crystal & symmetry & case & expt. & theory & remark & result \\
\hline
GaInSc$_{2}$O$_{6}$ & P$\bar{3}$m1, #164 & - & - & MACE-MPA-0+D3(BJ) (machine-learned potential) & without LO-TO splitting & highest Γ-point phonon frequency 610 cm-1 \\
SnSSe & Cc, #9 & +1.6% uniaxial strain along [010], other dimensions held & SnSSe (alloy, P-3m1): band gap 1.59 eV (nanostructure, diffuse reflectance) & PBE0 & - & calculated band gap E$_{g}$ 3.23 eV \\